Simulation summary

cubic sodium magnesium rhodium hydride NaMgRhH6 (F-43m) / AM05 (remark: without LO-TO splitting) / top zone-centre optical mode 1972 1/cm
monoclinic Na4H2O2BrCl (Pm), -3% [010] uniaxial strain / CAM-B3LYP (remark: without LO-TO splitting) / top zone-centre optical mode 3821 1/cm
cubic silver calcium cobalt hydride AgCaCoH6 (F-43m) / r²SCAN (remark: without LO-TO splitting) / top zone-centre optical mode 1875 1/cm
orthorhombic strontium iron oxide Sr3Fe2O5 (Immm), at a pressure of 6 GPa / r²SCAN (remark: without LO-TO splitting) / top zone-centre optical mode 562 1/cm
HfSiO4 (I41/amd), -3% biaxial strain in the (001) plane / GGA-PBEsol (remark: without LO-TO splitting) / top zone-centre optical mode 1055 1/cm; vs lab value: unstrained HfSiO4 (I41/amd): highest zone-centre phonon = 1018 cm⁻¹ (Raman spectroscopy)
trigonal rhodium zinc antimonide Rh3Zn2Sb (P-3m1), +3% [11-20] uniaxial strain / r²SCAN (remark: without LO-TO splitting) / top zone-centre optical mode 208 1/cm
orthorhombic PbGeSi2O8 (Immm) / PET-OMat-S (machine-learned potential) (remark: without LO-TO splitting) / top zone-centre optical mode 818 1/cm
tetragonal intermetallic Ta3W2Co (P4/mmm) / GGA-PBEsol (remark: without LO-TO splitting) / top zone-centre optical mode 216 1/cm
cubic tantalum nickel silicide TaNiSi (F-43m), at a pressure of 10 GPa / r²SCAN (remark: without LO-TO splitting) / top zone-centre optical mode 334 1/cm
In3GaSe4 (R3m), +0.8% uniaxial strain along [11-20] / MACE-MPA-0+D3(BJ) (machine-learned potential) (remark: without LO-TO splitting) / top zone-centre optical mode 251 1/cm
CsCaLaCl6 (P312), on the lattice of CsCaLaBr6 / GGA-PBEsol (remark: without LO-TO splitting) / top zone-centre optical mode 229 1/cm
tetragonal Al4AsS3 (I4/mmm), +2.4% [001] uniaxial strain / r²SCAN (remark: without LO-TO splitting) / top zone-centre optical mode 293 1/cm
tetragonal titanium sulfide TiS2 (P4_2/mnm), at a pressure of 4 GPa / HSE (remark: without LO-TO splitting) / top zone-centre optical mode 436 1/cm
monoclinic tin cadmium sulfide Sn5CdS6 (C2/m) / GGA-PBEsol (remark: without LO-TO splitting) / top zone-centre optical mode 228 1/cm
orthorhombic intermetallic Sr2RhZn (Amm2) / PET-MAD-S 1.6 (machine-learned potential) (remark: without LO-TO splitting) / top zone-centre optical mode 206 1/cm
monoclinic ordered LaSn0.25Ge0.75 (Cm), biaxially strained by -2% in the (010) plane / PET-OMat-S (machine-learned potential) (remark: without LO-TO splitting) / top zone-centre optical mode 165 1/cm